DFT results

Formula	Symmetry	Case	Method	Remark	Ionization potential [eV]	experiment
4H-cadmium diiodide	-	atomically thin sheet, 3L	DFT (LDA)	-	6.31	-
Al2CS	P3m1	(11-20) face, 6.9 Å slab	DFT (PBE)	-	4.89	-
ordered CdSe0.5Te0.5	P3m1	(11-20) face, 4.5 Å slab	PBE0@PBE	-	6.63	-
1T-PtS2	P-3m1	sheet, 1 layer	HSE06@PBE	-	6.99	-
Ga2AlP3	Imm2	(010) face, 11.7 Å slab	DFT (LDA)	-	5.63	-
zinc-blende GaN	F-43m	(110) surface, 11.3 Å film	HSE06@PBE	-	6.61	GaN (P63mc): ionisation energy 7.5 eV (p-type; sum of electron affinity and band gap)
InGa2Se3	Cm	atomically thin sheet, 2L	rev-vdW-DF2	doubtful	5.62	-
GaAlNAs	P3m1	(11-20) face, 5.3 Å slab	DFT (LDA)	-	5.28	-
ZrO2	P42/nmc	(100) surface, 7.2 Å film	DFT (PBE)	-	5.99	-
CdSn3O4	Amm2	atomically thin sheet, 2L	DFT (LDA)	doubtful	5.23	-
ordered Ga0.5Al0.5As	Pmc2_1	(010) face, 6.9 Å slab	PBE0@PBE	-	5.89	-
Sr3As4	Fdd2	(010) face, 4.4 Å slab	WC	-	3.39	-
W2S3Se	Cm	sheet, 1 layer	HSE06@PBE	doubtful	5.92	-
In5GaTe6	-	atomically thin sheet	DFT (r2SCAN)	-	5.60	-
ZrHfO4	P21/m	(010) surface, 3.4 Å film	DFT (PBEsol)	-	7.25	-
wurtzite cadmium monosulfide	P6_3mc	(10-10) face, 14.3 Å slab	PBE0@PBE	-	6.95	CdS (P63mc): ionisation energy 7.26 eV (photoemission)
CdAl2SnSb4	Cm	(010) surface, 11.2 Å film	DFT (PBEsol)	-	4.73	-
BAlP2	R3m	(11-20) surface, 5.3 Å film	revTPSS	-	4.55	-
TaNbO5	P2_1/m	(010) face, 3.8 Å slab	DFT (PBEsol)	-	6.77	-
Al4P2AsSb	Cm	(010) face, 6.1 Å slab	PBE+D4	-	5.35	-
Ga3P2As	P3m1	(11-20) face, 5.8 Å slab	HSE06@PBE	-	5.67	-
SnSeS	Imma	(110) surface, 8.0 Å film	DFT (r2SCAN)	-	6.05	-
HfSnS4	Imma	(110) surface, 5.1 Å film	DFT (PBEsol)	-	5.99	-
sodium yttrium oxide	R-3m	(11-20) face, 3.4 Å slab	DFT (PBE)	-	4.32	-
wurtzite gallium monophosphide	-	(11-20) face, 5.8 Å slab	DFT (PBE)	-	5.67	GaP (F-43m): ionisation energy 6 eV (approximate)
In3AsSb2	Imm2	(100) face, 4.6 Å slab	PBEsol+D3	-	4.83	-
AgAsO2	C2	(001) face, 6.3 Å slab	DFT (PBEsol)	-	5.16	-
rhombohedral diantimony triselenide	-	atomically thin sheet, 2L	r2SCAN+D3(BJ)	-	5.34	Sb2Se3 (orthorhombic, Pbnm setting, Pnma): ionisation energy 5.13 eV ((100) face, XPS valence band edge and secondary electron cut-off)
zinc gallium sulfide	R-3m	atomically thin sheet, 2L	r2SCAN+D3(BJ)	-	5.48	-
kesterite Ag2ZnSiSe4	-	(100) face, 9.0 Å slab	DFT (PBE)	-	5.63	-
boron nitride	P-6m2	atomically thin sheet, 2L	DFT (LDA)	doubtful	6.14	-
orthorhombic sodium borofluoride	-	(001) face, 3.5 Å slab	DFT (PBEsol)	-	9.08	-